Sc8Hf3TaN12 in C2
functional: r2SCAN meta-GGA
cell volume per atom: 11.3 Å3/atom

NiCoZrScAs<sub>2</sub> in R3m, No. 160
functional: r2SCAN meta-GGA
cell volume per atom: 16.2 Å3/atom

Si<sub>2</sub>OS<sub>3</sub> in P-4n2, No. 118
functional: r²SCAN+rVV10
cell volume per atom: 21.5 Å3/atom

MnAc<sub>2</sub>O<sub>4</sub> in P4<sub>2</sub>/ncm, No. 138
functional: r²SCAN+U
cell volume per atom: 15.8 Å3/atom

Al<sub>2</sub>MgTe<sub>4</sub> in Pmm2, No. 25
functional: r²SCAN+rVV10
cell volume per atom: 32.3 Å3/atom

W<sub>5</sub>B<sub>4</sub>C<sub>3</sub> in R3m, No. 160
functional: r2SCAN meta-GGA
cell volume per atom: 9.8 Å3/atom

Au<sub>2</sub>Na<sub>3</sub> in R-3c, No. 167
functional: r2SCAN meta-GGA
cell volume per atom: 23.1 Å3/atom

CsTi3Bi5 in P6/mmm
functional: r²SCAN+rVV10
cell volume per atom: 30.2 Å3/atom

TlCsP<sub>2</sub>S<sub>6</sub> in Imm2, No. 44
functional: r2SCAN meta-GGA
cell volume per atom: 28.8 Å3/atom

ZrSc<sub>2</sub>C<sub>4</sub> in P4/mmm, No. 123
functional: r2SCAN meta-GGA
cell volume per atom: 12.0 Å3/atom

NiCa<sub>2</sub>O<sub>4</sub> in Pbam, No. 55
functional: r2SCAN meta-GGA
cell volume per atom: 11.6 Å3/atom

CaAgBi in P63mc
functional: r²SCAN+rVV10
cell volume per atom: 26.1 Å3/atom

Pb<sub>4</sub>CaSe<sub>5</sub> in R-3m, No. 166
functional: r²SCAN+rVV10
cell volume per atom: 28.4 Å3/atom

AlGaCu<sub>2</sub>Se<sub>4</sub> in I-4, No. 82
functional: r2SCAN meta-GGA
cell volume per atom: 21.7 Å3/atom

MoB in P2<sub>1</sub>/m, No. 11
functional: r2SCAN meta-GGA
cell volume per atom: 10.3 Å3/atom
experiment: MoB (I41/amd): volume 10.23 Å³/atom (diffraction)

Y<sub>2</sub>LaC<sub>4</sub> in C2/m, No. 12
functional: vdW-DF3-opt2
cell volume per atom: 18.1 Å3/atom